DFT results

tetragonal Hf$_3$Se$_2$ (hafnium selenide) (space group I4/mmm)
functional: r²SCAN+rVV10
theoretical band gap: 0.00 eV

monoclinic Tl$_3$BS$_3$ (space group P2$_1$/m)
functional: DFT-HSE06
theoretical band gap: 1.76 eV

monoclinic In$_6$Se$_7$ (indium selenide) (space group P2$_1$/m)
functional: r²SCAN+rVV10
theoretical band gap: 0.00 eV
measured: band gap 0.52 eV (thermal activation of intrinsic conductivity)

orthorhombic BaLaCuSe$_3$ (barium lanthanum copper selenide) (space group Pnma)
functional: DFT-HSE06
theoretical band gap: 1.94 eV